First-principles data

orthorhombic BaPtAlSn2 [Imm2]; PBEsol (remark: without LO-TO splitting); highest optical phonon frequency at Γ: 287 cm⁻¹
FeNi2Se4 [C2/m]; SevenNet-0 (machine-learned potential) (remark: without LO-TO splitting); highest optical phonon frequency at Γ: 202 cm⁻¹
rhombohedral LaNi2In [R-3m]; PBEsol (remark: without LO-TO splitting); highest optical phonon frequency at Γ: 220 cm⁻¹
hexagonal SbSeI (antimony selenide iodide) [P63mc]; r2SCAN+D3(BJ) (remark: without LO-TO splitting); highest optical phonon frequency at Γ: 205 cm⁻¹ [observed: SbSeI (Pnma): highest zone-centre phonon = 207 cm⁻¹ (film, Raman)]
hexagonal SrO (strontia) [P63mc]; r2SCAN+D3(BJ)-ATM (remark: without LO-TO splitting); highest optical phonon frequency at Γ: 453 cm⁻¹ [observed: SrO (Fm-3m): highest zone-centre phonon = 224.2 cm⁻¹ (TO mode)]
monoclinic Co2SbAsSe2 [P21]; PBEsol (remark: without LO-TO splitting); highest optical phonon frequency at Γ: 303 cm⁻¹
antiperovskite Sc3InN [Pm-3m], -3.6% uniaxial strain along [110], other dimensions held; optB88-vdW (remark: without LO-TO splitting); highest optical phonon frequency at Γ: 523 cm⁻¹
orthorhombic Cs2Li4BiSb [Pmm2]; PBEsol (remark: without LO-TO splitting); highest optical phonon frequency at Γ: 387 cm⁻¹